CuPt-ordered Ga2PAs (R3m, no. 160), cell parameters taken from Al2PAs by r2SCAN0 => calculated band gap 2.69 eV [experiment: unstrained Ga2PAs (alloy, F-43m): band gap = 2.0 eV (300 K)]
LaNi2As2 (P4/nmm), -3.6% biaxial strain in the (001) plane by GGA-PBE => calculated band gap 0.00 eV
WO3 (Pbca, no. 61) by GGA-PBEsol => calculated band gap 1.39 eV [experiment: WO3 (P21/c): band gap = 2.6 eV]
PtVSi (F-43m, no. 216), cell parameters taken from VCoSi by LDA => calculated band gap 0.00 eV
InGaN2 (R3m) by HSE06@PBE => calculated band gap 1.17 eV [experiment: In0.5Ga0.5N (alloy, wurtzite, P63mc): band gap = 1.75 eV (film, 295 K, optical absorption)]
LiNaB2O4 (I-4, no. 82) by GGA-PBE => calculated band gap 6.71 eV
BaBiO2Br (I4mm), -1% uniaxial strain along [110] by GGA-PBE => calculated band gap 1.81 eV
SnHfO4 (Cmmm) by LDA => calculated band gap 2.10 eV